r2SCAN+D3(BJ) run on Hf3TiSe5Te3 (No. 156), +1.6% uniaxial strain along [1-100] finished: calculated band gap = 0.00 eV
MACE-MPA-0 (machine-learned potential) run on Nb2Fe3Pt3 (No. 47) finished: bulk modulus = 218 GPa
SevenNet-l3i5 (machine-learned potential) run on SrCu2GeSe4 (I-42m) finished: shear modulus (Hill average) = 10.40 GPa, Young's modulus (Hill average) = 28.74 GPa, elastic constant C11 = 77.63 GPa, elastic constant C12 = 54.97 GPa, elastic constant C13 = 38.78 GPa, elastic constant C33 = 32.36 GPa
PET-OMat-S (machine-learned potential) run on InSnO3 (No. 162), -1.6% biaxial strain in the (0001) plane finished: energy relative to the unstrained cell = 4.428 meV/atom, mean in-plane stress, positive in tension = -2.558 GPa
r2SCAN run on CsTlZn2Sb2 (P-3m1) finished: hole mass (harmonic mean over directions) = 0.380 m_e
HSE06 run on YScIn2N4 (I-4m2) finished: onset of strong absorption (10 per μm) = 3.667 eV, reflectance at 589 nm = 22.52 %, refractive index at 589 nm = 2.806, extinction coefficient at 589 nm = 0.000, refractive index at 193 nm = 2.494, extinction coefficient at 193 nm = 1.780
PBEsol+D3(BJ) run on NaClF (No. 139) finished: hole mass (harmonic mean over directions) = 1.767 m_e
rev-vdW-DF2 run on Mo2TiSe6 (C2/m) finished: energy of formation = -0.73 eV per atom
BEEF-vdW run on AgIn3As2S2 (No. 115) (remark: without LO-TO splitting) finished: top optical phonon = 264 cm⁻¹
N12-SX run on Al4N2PAs (Pmm2) finished: onset of strong absorption (10 per μm) = 2.438 eV, reflectance at 589 nm = 23.01 %, refractive index at 589 nm = 2.842, extinction coefficient at 589 nm = 0.062, refractive index at 193 nm = 2.254, extinction coefficient at 193 nm = 1.307
evGW0@r2SCAN run on Mg2SnSi2O8 (No. 12) finished: calculated band gap = 6.55 eV
PET-OMat-S (machine-learned potential) run on A15 V3Pt (No. 223), -1% biaxial strain in the (001) plane finished: energy relative to the unstrained cell = 3.611 meV/atom, mean in-plane stress, positive in tension = -4.229 GPa
WC run on WRu3 (Imm2) finished: density of states within about 0.2 eV of the Fermi level = 0.822 states/eV per atom, mean Fermi velocity = 4.798 10⁵ m/s
r2SCAN run on Ni5Cu3 (No. 166) (remark: doubtful) finished: net moment = 0.32 μB per atom
r2SCAN run on Ru7Pt (No. 123) (remark: doubtful) finished: refractive index at 589 nm = 3.564
PBEsol+DMFT run on Ti3NiS6 (R-3), +3% uniaxial strain along [1-100] finished: largest lasting moment of a d shell in the paramagnet = 0.315 μB, largest instantaneous moment of a d shell = 1.498 μB, mass enhancement of the quasiparticles = 1.470
rVV10 run on Sb5Se2 (No. 139) finished: density = 5.971 g/cm³, mean distance to the nearest neighbour = 2.905 Å, lattice constant a = 4.208 Å, lattice constant c = 24.08 Å, mean distance from the Sb site to its first shell of neighbours = 3.705 Å
r2SCAN run on InPSTe2 (Imm2), at 0.5 GPa finished: longest distance from S to its first shell of neighbours = 2.952 Å, change in volume = -2.777 %
r2SCAN run on UCu2Si2 (No. 129) (remark: doubtful: it includes the strain energy of another functional's geometry) finished: energy of formation = -0.35 eV per atom
HSE06 run on Sc4Mn4PbSi3 (No. 107), no spin finished: density of states within about 0.4 eV of the Fermi level = 0.492 states/eV per atom, energy relative to the ferromagnetic start = 2044 meV per Mn atom
LDA run on CaNiN (No. 123), +1.6% uniaxial strain along [001] finished: calculated band gap = 0.00 eV
r2SCAN+D3(BJ) run on C10H18Br2N4S2Sn (No. 2), at 1 GPa finished: lattice constant a = 6.729 Å, lattice constant b = 7.089 Å, lattice constant c = 8.517 Å, density = 2.321 g/cm³, mean distance to the nearest neighbour = 1.214 Å, shortest distance from C to its first shell of neighbours = 1.073 Å [measured: C10H18Br2N4S2Sn (P-1): a = 8.641, b = 7.236, c = 7.337 Å (293 K, X-ray diffraction, on the paper's own axes)]
PET-MAD-S 1.6 (machine-learned potential) run on Cd2Sn2ZnSe5 (No. 160), at 4.5 GPa finished: volume = 22.2 Å³ per atom
AM05 run on TiNb2PtCu6 (P4mm) finished: density of states within about 0.2 eV of the Fermi level = 0.785 states/eV per atom
HSE06 run on YNi4SnAl2 (R-3m) finished: calculated band gap = 0.00 eV
HSE06 run on Mg2GaVO6 (R3), on the lattice of Mg2InVO6 finished: calculated band gap = 3.45 eV
r2SCAN run on Cd4N2Se (No. 63) finished: density = 7.639 g/cm³, mean distance to the nearest neighbour = 2.383 Å, lattice constant a = 3.565 Å, lattice constant b = 11.76 Å, lattice constant c = 11.54 Å, mean distance from the Cd site to its first shell of neighbours = 2.379 Å
r2SCAN run on Sr3In2SnGe (No. 44), on the lattice of Sr3Al2SnGe finished: density of states within about 0.2 eV of the Fermi level = 0.263 states/eV per atom
PBEsol run on P2WO6 (C2/m) finished: energy of formation = -1.50 eV per atom
HSE06 run on zinc-blende CdSe (F-43m), +2.25% uniaxial strain along [111] finished: mean electron mass = 0.11 electron masses [measured: CdSe (F-43m): electron mass = 0.119 m_e (film, doped, 10.5 nm, 4.2 K, cyclotron resonance)]
r2SCAN run on V4Pd5Pt3 (No. 5) finished: density of states within about 0.4 eV of the Fermi level = 0.758 states/eV per atom
HSE06 run on Li2RaSiSe4 (I-42m) finished: calculated smallest direct gap = 2.998 eV, hole mass (harmonic mean over directions) = 0.782 m_e